TlSn30TcSe32 [P1, No. 1] was studied in r²SCAN+rVV10, where its volume per atom equals 27 Å3/atom.

CsAl3Ge3O11 [P2_1, No. 4] was studied in r²SCAN, where its volume per atom equals 16 Å3/atom.

Mn4Sb2O9 [P-1, No. 2] was studied in r²SCAN+U, where its volume per atom equals 12 Å3/atom.

Within r²SCAN, V2WRe4Al [I4/mmm] is found to have a volume per atom of 14 Å3/atom.

MnV2F12 [P21] was studied in r²SCAN+U+rVV10, where its volume per atom equals 12 Å3/atom.

Within HSEsol, cubic magnesium hexafluorozirconate is found to have a volume per atom of 16 Å3/atom.

CdIn2GeP4 [I-4, No. 82] was studied in r²SCAN+rVV10, where its volume per atom equals 24 Å3/atom.

Within r²SCAN, MgTaIrZn [F-43m, No. 216] is found to have a volume per atom of 15 Å3/atom.

Si4P2S5 [P42/mcm] was studied in HSE, where its volume per atom equals 39 Å3/atom.

Within r²SCAN+rVV10, Ge20Sb3I4 [Pm-3n, No. 223] is found to have a volume per atom of 24 Å3/atom.

Within r²SCAN, ScTaN [P4/nmm, No. 129] is found to have a volume per atom of 14 Å3/atom.

Within vdW-DF-cx, GeS2 (germanium disulfide) [P6_3mc, No. 186] is found to have a volume per atom of 20 Å3/atom. As measured, GeS2 (I-42d) has a volume of 22.88 Å³/atom (diffraction).

Sc2TeSe2 [R-3m, No. 166] was studied in r²SCAN+rVV10, where its volume per atom equals 26 Å3/atom.

Al3NbO4(PO4)2 [P2/c] (no spin) was studied in r²SCAN, where its volume per atom equals 14 Å3/atom.

Within r²SCAN, Tl2GeO3 [P212121] is found to have a volume per atom of 19 Å3/atom.

AgInGa14O24 [P1, No. 1] was studied in r²SCANh, where its volume per atom equals 11 Å3/atom.